First-principles data

## manganese disilicide in P4/mmm
r²SCAN results
mean atomic volume: 12.8 Å3/atom

## SrIn2As2 in P63/mmc
r2SCAN+rVV10 results
mean atomic volume: 28.1 Å3/atom

## Ti4Mn2Si5 in Ibam
r²SCAN results
mean atomic volume: 13.8 Å3/atom

## CaNi4Cu8 in I4/mmm
r²SCAN results
mean atomic volume: 12.5 Å3/atom

## Ba2LaPt in P4/nmm
vdW-DF3-opt2 results
mean atomic volume: 42.8 Å3/atom

## K2SiAs2 in Ibam
r2SCAN+rVV10 results
mean atomic volume: 29.0 Å3/atom

## Bi3AsSe3 in R3m
r²SCAN results
mean atomic volume: 29.7 Å3/atom

## Al2VO5 in Cmcm
r²SCAN results
mean atomic volume: 10.0 Å3/atom

## SrCu2GeSe4 in Ama2
r²SCAN results
mean atomic volume: 23.9 Å3/atom

## tetragonal hafnium dioxide
r²SCAN results
mean atomic volume: 11.1 Å3/atom
expt.: HfO2 (P21/c): volume = 11.53 Å³/atom (diffraction)

## Th4AlGe in I422
r2SCAN+rVV10 results
mean atomic volume: 27.7 Å3/atom

## Rb2NaCrCl6 in Fm-3m
HSE06 results
mean atomic volume: 26.7 Å3/atom

## In2(CN2)3 in R-3c
HSE06 results
mean atomic volume: 14.2 Å3/atom

## zinc silicon phosphide in P-4m2
r²SCAN results
mean atomic volume: 18.9 Å3/atom

## Ga2GeSe in P-4m2
r2SCAN+rVV10 results
mean atomic volume: 23.5 Å3/atom

## Bi2MgO4 in C2/m
r²SCAN results
mean atomic volume: 15.0 Å3/atom